Simulation summary

Task: estimate the PBEsol result for Ba8 Ge1 P8 Sn3 (space group P1) (remark: doubtful).
Answer: hole effective mass (harmonic mean over directions) 0.527 m0

Experimentally, unstrained O2 Si1 (P212121) has a volume of 15.57 Å³/atom (diffraction).
Q: What does non-SCC DFTB (tight binding) give for O2 Si1 (space group P212121) (+1% (001) biaxial strain)?
A: The cell volume per atom is 14 Å³ per atom.

Q: What does r2SCAN give for Sn3Si3C4Ge2 (space group Cm) (-1.6% biaxial strain in the (001) plane)?
A: The cell volume per atom is 16 Å³ per atom.

Q: What does r2SCAN give for Ag1 Ba2 F2 Li1 Te2 (space group P-4m2) (under +2.25% shear between [001] and [100])?
A: The calculated minimum direct band gap is 2.503 eV.

Task: estimate the LDA result for B1 In1 Na2 O4 (space group I-4).
Answer: me* 0.41 m0

Task: estimate the PBEsol result for DyCuOSe (space group P4/nmm) (-2.25% biaxial strain in the (100) plane).
Answer: calculated energy gap 0.0 eV

In experiments on unstrained CaZrO3 (orthorhombic perovskite, Pnma), the refractive index is 2.05 (at 589 nm, least principal value).
Task: estimate the HSE06+BSE result for CaZrO3 (space group I4/mcm) (on the lattice of SrZrO3).
Answer: exciton binding energy (lowest direct state) 0.480 eV and 589 nm refractive index with excitonic contributions included 2.183

Task: estimate the r2SCAN result for As1 Ni1 Zn1 (space group Pmn21).
Answer: calculated energy gap 0.0 eV